Computed values

r²SCAN predicts that eta-AuSn₄ (space group Ccce, orthorhombic) (biaxially strained by +1.6% in the (010) plane) has an average volume per atom of 25.8 Å³ per atom. In experiments on unstrained AuSn4 (Aea2), the volume is 24.84 Å³/atom (diffraction).
PBEsol predicts that Au₂Ti (space group I4/mmm, tetragonal) (biaxially strained by +2.4% in the (100) plane) has a net spin moment of 0.12 μB per atom.
vdW-DF3-opt2 gives Ca₂O₈Pb₃ (space group C2/m, monoclinic) an average volume per atom of 15.4 Å³ per atom.
r2SCANh+SOC gives ZrTiO4 (space group I-4m2) a theoretical E_g^dir of 3.771 eV. Measurements on ZrTiO4 (alloy, Pbcn) find a band gap of 3.65 eV (diffuse reflectance at room temperature).
LDA gives CLa₂N₂O₂ (space group P3̄m1, trigonal) (remark: doubtful) a m_h* (harmonic average over directions) of 1.988 m_e.
HSE06 gives Sr3GeO4 (space group Amm2) a theoretical E_g^dir of 3.037 eV.
LDA predicts that Ca₂CrO₄ (space group I4/mmm, tetragonal) has a density of electronic states g(E) within roughly 0.2 eV on either side of the Fermi level of 0.321 states/eV per atom, a spin polarization near the Fermi level of 84.30 % and a highest spin moment of any atom of 1.477 Bohr magnetons.
vdW-DF2 gives Ag₃AuNb (space group Cm, monoclinic) a formation energy of 0.21 eV atom⁻¹.
rSCAN predicts that InGa3Sb2 (space group P-3m1) (remark: doubtful: the cell and its end members may not have kept one structure) has a mixing enthalpy with respect to P63/mmc In₂Sb and P63/mmc Ga₂Sb of -8.917 meV/atom.
LDA gives CaCd2O3 (space group P-3m1) a theoretical E_g^dir of 1.020 eV.
PET-OMat-S (machine-learned potential) predicts that Cs5AuBr4 (space group I4/mmm) has a Voigt–Reuss–Hill shear modulus of 4.98 GPa, a polycrystalline Young's modulus (Hill) of 12.90 GPa, a second-order elastic constant C11 of 16.75 GPa, a second-order elastic constant C12 of 10.21 GPa, a second-order elastic constant C13 of 4.30 GPa and a second-order elastic constant C33 of 22.81 GPa.
HSE06 gives B₆TaZr₂ (space group P6/mmm, hexagonal) a theoretical bandgap of 0.00 eV.